DFT results

compound & symmetry & case & method & remark & result & measured \\
\hline
rhombohedral YSc$_{3}$GaN$_{5}$ & R3m & - & DFT (PBE) & without LO-TO splitting & top optical phonon 622 cm⁻¹ & - \\
NbTi3O8 & P2/m & +0.5% biaxial strain in the (010) plane & SevenNet-l3i5 (machine-learned potential) & - & volume 11.2 Å³ per atom & - \\
monoclinic YScTa$_{2}$O$_{8}$ & P2 & - & DFT (PBEsol) & doubtful & hole mass (harmonic mean over directions) 2.646 m_e & - \\
orthorhombic Ga$_{2}$B$_{3}$N$_{4}$As & Imm2 & - & DFT (PBEsol) & - & volume 9.4 Å³ per atom & - \\
zinc-blende CdTe & F$\bar{4}$3m & - & bond-order (force field) & without LO-TO splitting & top optical phonon 184 cm⁻¹ & highest zone-centre phonon 141 cm⁻¹ (Raman scattering) \\
rhombohedral IrCo$_{3}$ & R$\bar{3}$m & - & LAK & - & net moment 1.63 μB per atom & - \\
AlP & - & sheet & HSE06@PBE & - & electron affinity 2.66 eV & - \\
BaSrTi2O6 & Amm2 & +2.4% shear strain between [010] and [001] & rigid-ion Morse (force field) & doubtful & energy relative to the unstrained cell 1.203 meV/atom; shear stress 1.296 GPa & - \\
hexagonal TiNb$_{5}$N$_{6}$ & P$\bar{6}$m2 & - & optB88-vdW & - & density of states within about 0.4 eV of the Fermi level 0.278 states/eV per atom & - \\
cubic Mg$_{4}$SnSiO$_{8}$ & F$\bar{4}$3m & - & PBE0 & - & calculated smallest direct gap 5.711 eV & - \\
monoclinic Pb$_{6}$OS$_{5}$ & C2/m & - & r2SCAN meta-GGA & doubtful: it includes the strain energy of another functional's geometry & energy of formation -0.72 eV per atom & - \\
orthorhombic Fe$_{3}$Pt$_{2}$Ni$_{3}$ & Pmmm & -0.5% biaxial strain in the (010) plane & DFT (PBE) & - & calculated band gap 0.00 eV & - \\
cubic AlF$_{3}$ & Pm$\bar{3}$m & -1% biaxial strain in the (001) plane & GW (G0W0 from PBEsol) & - & calculated band gap 12.41 eV & unstrained AlF3 (R-3c): band gap 11.0 eV (approximate value) \\
cubic LaScAl$_{2}$O$_{6}$ & Fm$\bar{3}$m & - & r2SCAN meta-GGA & - & hole mass (harmonic mean over directions) 0.735 m_e & - \\
cubic Fe$_{3}$RhN & Pm$\bar{3}$m & - & MACE-MPA-0 (machine-learned potential) & - & volume 11.5 Å³ per atom & - \\
rhombohedral GaS & R$\bar{3}$m & +1.2% biaxial strain in the (0001) plane & DFT-LDA & - & calculated smallest direct gap 1.192 eV & GaS (3-layer polytype, R-3m): band gap 2.55 eV (film, room-temperature photoluminescence) \\
HfNb2VC4 & R3m & -0.5% biaxial strain in the (0001) plane & rev-vdW-DF2 & - & volume 10.9 Å³ per atom & - \\
K2NiF4-type Sr$_{2}$MnO$_{4}$ & - & -1% uniaxial strain along [110] & r2SCAN meta-GGA & - & lattice constant a 3.772 Å; lattice constant c 12.55 Å; density 5.473 g/cm³; mean distance to the nearest neighbour 2.083 Å; shortest distance from O to its first shell of neighbours 1.886 Å; longest distance from O to its first shell of neighbours 1.947 Å & unstrained Sr2MnO4 (K2MgF4 type, I4/mmm): a = 3.79, c = 12.43 Å \\
hexagonal TiCoSi & P$\bar{6}$2m & -1.2% biaxial strain in the (11-20) plane & DFT (PBE) & - & lattice constant a 5.983 Å; lattice constant c 3.668 Å; density 5.845 g/cm³; mean distance to the nearest neighbour 2.397 Å; shortest distance from Ti to its first shell of neighbours 2.549 Å; longest distance from Ti to its first shell of neighbours 3.119 Å & - \\
orthorhombic La$_{2}$Ag$_{3}$Cu$_{3}$Al$_{4}$ & Amm2 & -1.6% uniaxial strain along [010] & DFT (PBE) & - & density of states within about 0.4 eV of the Fermi level 0.452 states/eV per atom; energy relative to the unstrained cell 1.498 meV/atom; uniaxial stress, positive in tension -1.717 GPa & - \\
cubic RuNiSi & F$\bar{4}$3m & on the lattice of CoNiSi & WC & - & largest spin moment on one atom 0.000 μB & - \\
monoclinic ZrO$_{2}$ & - & +0.75% uniaxial strain along [010] & rigid-ion Morse (force field) & - & energy relative to the unstrained cell 0.633 meV/atom; uniaxial stress, positive in tension 2.355 GPa & - \\
Ga2PAs & P3m1 & -3% biaxial strain in the (10-10) plane & PBE+D3 & - & lowest optical phonon at the zone centre (negative if imaginary) 52.90 cm⁻¹ & - \\
rhombohedral Pd$_{3}$NiSi$_{4}$ & R3 & - & DFT (PBE) & - & volume 13.9 Å³ per atom & - \\